Calculated properties

rhombohedral Hf$_2$Zr$_2$C$_3$As (R$\bar{3}$m, #166) was studied in DFT-PBEsol, where its DOS within ~0.2 eV of E$_F$ equals 0.201 states/eV per atom.
AlB2-type CaGa$_2$ was studied in DFT-PBE, where its DOS within ~0.2 eV of E$_F$ equals 0.484 states/eV per atom and its avg. Fermi velocity v$_F$ equals 5.673 10⁵ m/s.
Within PW91, rhombohedral SnCdSeTe (R3m, #160) is found to have a DOS within ~0.2 eV of E$_F$ of 0.135 states/eV per atom.
Within DFT-PBEsol, CoNiTe2 (R-3m) is found to have a DOS within ~0.2 eV of E$_F$ of 0.873 states/eV per atom and an avg. Fermi velocity v$_F$ of 4.354 10⁵ m/s.
Within revTPSS, NiFe (C2/m) (+1.6% uniaxial strain along [001]) is found to have a DOS within ~0.2 eV of E$_F$ of 0.827 states/eV per atom, an avg. Fermi velocity v$_F$ of 3.231 10⁵ m/s, a spin polarisation of the electronic states near the Fermi level of -61.93 % and a largest atomic spin magnetic moment of 2.691 μ_B. As measured, unstrained Fe0.5Ni0.5 (alloy, Fm-3m) has an ordered moment of 2.54 μB (single crystal, for Fe, 300 K, disordered, neutron scattering).
Within AM05, monoclinic MnFePd$_3$Co$_3$ (P2/m, #10) is found to have a DOS within ~0.2 eV of E$_F$ of 0.975 states/eV per atom, a spin polarisation of the electronic states near the Fermi level of -54.26 % and a largest atomic spin magnetic moment of 3.350 μ_B.
hexagonal WPF (P$\bar{6}$m2, #187) was studied in PW91, where its DOS within ~0.2 eV of E$_F$ equals 0.913 states/eV per atom.
orthorhombic IrMoO$_5$ (Amm2, #38) (+3.6% biaxial strain in (001), no Poisson relaxation) was studied in DFT (r2SCAN), where its DOS within ~0.2 eV of E$_F$ equals 0.300 states/eV per atom, its strain-induced change in total energy equals 55.52 meV per atom and its mean biaxial stress (tension positive) equals 17.48 GPa.
Within vdW-DF-cx, orthorhombic CoMo$_2$ (Fmmm, #69) is found to have a DOS within ~0.2 eV of E$_F$ of 0.590 states/eV per atom, an avg. Fermi velocity v$_F$ of 4.863 10⁵ m/s, a G$_H$ of 79.88 GPa, a VRH Young's modulus of 218.8 GPa, a VRH Poisson's ratio of 0.369 and a longitudinal wave speed c$_L$ in a polycrystal of 6.156 km/s.
Within DFT (LDA), gamma TiAl ((100) biaxial strain, ε = +1.2%) is found to have a DOS within ~0.2 eV of E$_F$ of 0.878 states/eV per atom, an avg. Fermi velocity v$_F$ of 3.813 10⁵ m/s, a strain-induced change in total energy of 3.267 meV per atom and a mean biaxial stress (tension positive) of 2.691 GPa.
monoclinic AgPt$_3$Au$_2$ (C2, #5) ((001) biaxial strain, ε = +1.6%) was studied in DFT (r2SCAN), where its DOS within ~0.2 eV of E$_F$ equals 0.622 states/eV per atom, its strain-induced change in total energy equals 5.759 meV per atom and its mean biaxial stress (tension positive) equals 3.522 GPa.
Within PBE+SOC, trigonal TiTa (P$\bar{3}$m1, #164) is found to have a DOS within ~0.2 eV of E$_F$ of 1.417 states/eV per atom and an avg. Fermi velocity v$_F$ of 2.823 10⁵ m/s.
Within DFT (LDA), B2 TiAu is found to have a DOS within ~0.2 eV of E$_F$ of 1.691 states/eV per atom, an avg. Fermi velocity v$_F$ of 2.767 10⁵ m/s and a largest atomic spin magnetic moment of 0.000 μ_B. Experiment gives TiAu (orthorhombic Pmma) an ordered moment of 0.15 μB (for Ti, neutron diffraction).
Within revPBE, Lu6AuIn (Pm-3) is found to have a DOS within ~0.2 eV of E$_F$ of 1.079 states/eV per atom.
orthorhombic W$_2$Re (Fmmm, #69) was studied in DFT-PBEsol, where its DOS within ~0.2 eV of E$_F$ equals 0.745 states/eV per atom and its avg. Fermi velocity v$_F$ equals 6.733 10⁵ m/s.
Within DFT (r2SCAN), CsCl-type SiCo (Pm$\bar{3}$m, #221) is found to have a DOS within ~0.2 eV of E$_F$ of 0.509 states/eV per atom, a spin polarisation of the electronic states near the Fermi level of -65.12 % and a largest atomic spin magnetic moment of 0.952 μ_B.
Within TPSS, α-Ti is found to have a DOS within ~0.2 eV of E$_F$ of 1.034 states/eV per atom, an avg. Fermi velocity v$_F$ of 2.822 10⁵ m/s, an orientationally averaged unscreened plasma frequency of 3.940 eV, an intraband plasma energy for polarisation parallel to the basal plane of 3.865 eV, a c-axis Drude plasma frequency of 4.085 eV and a direction-averaged resistivity scaling figure of merit (ρ$_{0λ}$) of 11.46 10⁻¹⁶ Ω m². When it is measured, the plasma energy is 2.52 eV (Drude fit by eye to infrared optical constants).
trigonal ordered W$_{0.5}$Mo$_{0.5}$N (P3m1, #156) was studied in vdW-DF-cx, where its DOS within ~0.2 eV of E$_F$ equals 0.329 states/eV per atom.
monoclinic NbMo$_2$CrN$_4$ (P2/m, #10) ((100) biaxial strain, ε = +1.5%) was studied in DFT (LDA), where its DOS within ~0.2 eV of E$_F$ equals 0.554 states/eV per atom and its largest atomic spin magnetic moment equals 0.000 μ_B.
Within GFN1-xTB (tight binding), orthorhombic SnSi$_3$C$_2$Ge$_2$ (Pmm2, #25) is found to have a DOS within ~0.2 eV of E$_F$ of 0.200 states/eV per atom.
Within DFT-PBE, tetragonal PbTi$_2$HfO$_6$ (P4/mmm, #123) is found to have a DOS within ~0.2 eV of E$_F$ of 0.682 states/eV per atom and a largest atomic spin magnetic moment of 0.001 μ_B.
rhombohedral HfTaCSi (R3m, #160) was studied in DFT-PBEsol, where its DOS within ~0.2 eV of E$_F$ equals 0.564 states/eV per atom and its avg. Fermi velocity v$_F$ equals 4.406 10⁵ m/s.
cubic ThFe$_2$ (Fd$\bar{3}$m, #227) (pressure: 12 GPa) was studied in LDA (VWN), where its DOS within ~0.2 eV of E$_F$ equals 1.496 states/eV per atom, its spin polarisation of the electronic states near the Fermi level equals -49.20 % and its largest atomic spin magnetic moment equals 1.484 μ_B.
tetragonal ordered Ta$_{0.5}$Nb$_{0.5}$Ru (P4/mmm, #123) ((100) biaxial strain, ε = -3%) was studied in DFT-PBE, where its DOS within ~0.2 eV of E$_F$ equals 1.040 states/eV per atom.